Calculated properties

Formula  Symmetry  Case  experiment  Functional  Remark  Result
cubic MgAg₄Sn  F-43m  -  -  MACE-MPA-0 (machine-learned potential)  -  lowest ω_opt(Γ) (< 0 if imaginary) -38.89 cm^-1
trigonal Ge₃C  P3m1  under 4 GPa  -  GFN1-xTB (tight binding)  -  density of states within about 0.2 eV of the Fermi energy 0.083 states/eV per atom
orthorhombic Ta₂CSi  Pmmn  -  -  DFT-LDA  -  calculated bandgap energy 0.0 eV
In₂SbAsSe₃Te₃  -  2D sheet  -  HSE06@PBE  -  E_vac − E_VBM 5.6 eV
trigonal InGe₂SbTe₅  P3m1  -  -  rVV10  -  volume 31 A^3/atom
orthorhombic SrZnAsI  Pmm2  -  -  GGA-PBEsol  -  volume 37 A^3/atom
β-trisilicon tetranitride  -  uniaxially strained by +1.6% along [0001], zero transverse strain  -  GGA-PBE  -  hole effective mass (harmonic mean over directions) 1.012 m0; total energy per atom referenced to zero strain 4.261 meV atom⁻¹; longitudinal stress in uniaxial tension (+) or compression (−) 8.022 GPa
trigonal GeVCSn  P3m1  -  -  GGA-PBEsol  -  E_f 0.7 eV atom⁻¹
W4Se3Te5  P3m1  -  -  GGA-PBE  -  hole effective mass (harmonic mean over directions) 1.423 m0
monoclinic AuGaO₃  C2/c  -  -  SevenNet-0 (machine-learned potential)  -  volume 13 A^3/atom
trigonal AuAg₂In  P3m1  (11-20) biaxial strain, ε = +1.2%  -  GGA-PBE  doubtful  DOS(EF) 0.270 states/eV per atom; average vF 9.713 10⁵ m/s; total energy per atom referenced to zero strain 0.399 meV atom⁻¹
cubic zirconium  Fm-3m  -  Zr (hexagonal, P63/mmc): band gap = 0 eV (a metal, no gap)  r²SCAN  -  calculated bandgap energy 0.0 eV
tetragonal PbSn₄Se₅  I4/mmm  (001) biaxial strain, ε = -1.2%  -  GGA-PBEsol  -  total energy per atom referenced to zero strain 3.930 meV atom⁻¹; mean in-plane stress σ∥ (positive = tensile) -1.984 GPa
TlBiSe2  R-3m  at 1.5 GPa  -  r²SCAN  -  effective mass of electrons 0.12 m0
trigonal ordered NbTe₀.₅Se₀.₅  P3m1  -  -  rVV10  -  volume 22 A^3/atom
hexagonal boron nitride  P-6m2  (0001) biaxial strain, ε = +1.5%  unstrained BN (hexagonal, AA' stacking, P63/mmc): highest zone-centre phonon = 1367 cm⁻¹ (infrared spectroscopy)  r²SCAN+rVV10  without LO-TO splitting  highest-frequency Γ mode without LO–TO splitting 1286 cm^-1
monoclinic PtNi₃GeSi₃  Pm  +3% strain applied along the [100] axis  -  PET-OMAD-S (machine-learned potential)  -  volume 13 A^3/atom
TiNbCo4  F-43m  -  -  GGA-PBE  -  volume 12 A^3/atom
tetragonal NaTlSe₂  I-4m2  -  -  GGA-PBEsol  doubtful  average vF 8.699 10⁵ m/s
rhombohedral ordered In₀.₅Ga₀.₅P₀.₅Sb₀.₅  R3m  under 3 GPa  -  GGA-PBE  doubtful: the gap is so narrow that the bands may be inverted  effective mass of electrons 0.05 m0
cubic ZrPtSi  F-43m  constrained to the TiPtSi lattice  -  PET-OMat-S+D3(BJ) (machine-learned potential)  -  Hill-averaged shear modulus GH 83.35 GPa; Hill Young's modulus EH 226.0 GPa; C11 361.4 GPa; C12 211.6 GPa; C44 89.50 GPa; Voigt-Reuss-Hill Poisson ratio ν_VRH 0.356
monoclinic GeHf₂N₄  P2₁/m  -  -  DFT-LDA  -  volume 14 A^3/atom
tetragonal strontium bismuth tantalum oxide  I4/mmm  (001) biaxial strain, ε = -3%  -  GGA-PBEsol  doubtful: two programs disagree under PBEsol  total energy per atom referenced to zero strain 28.23 meV atom⁻¹
InF₂  -  2D sheet  -  GGA-PBE  -  density of states within about 0.4 eV of the Fermi energy 0.289 states/eV per atom